{"formula": "tetragonal Ag2K3F6", "sg": "I4/mmm", "xc": "r2SCAN meta-GGA", "atomic volume [A^3/atom]": 17.6}
{"formula": "cubic Bi4Pt3Ce3", "sg": "I-43d", "xc": "r2SCAN+rVV10", "atomic volume [A^3/atom]": 25.2}
{"formula": "monoclinic InBiNa2S4", "sg": "P2/m", "xc": "r2SCAN meta-GGA", "atomic volume [A^3/atom]": 22.5}
{"formula": "cubic PuMgCs2Br6", "sg": "Fm-3m", "xc": "r2SCAN+rVV10", "atomic volume [A^3/atom]": 35.0}
{"formula": "Ta2V3Ge", "sg": "R-3m", "xc": "r2SCAN meta-GGA", "atomic volume [A^3/atom]": 14.9}
{"formula": "cubic SnIrMgSc", "sg": "F-43m", "xc": "r2SCAN meta-GGA", "atomic volume [A^3/atom]": 17.7}
{"formula": "Mo5Si3", "sg": "P63/mcm", "xc": "r2SCAN meta-GGA", "atomic volume [A^3/atom]": 14.4, "experimental value": "Mo5Si3 (I4/mcm): volume = 14.17 Å³/atom (diffraction)"}
{"formula": "monoclinic PaBa2Rb3O6", "sg": "C2/m", "xc": "r2SCAN meta-GGA", "atomic volume [A^3/atom]": 20.7}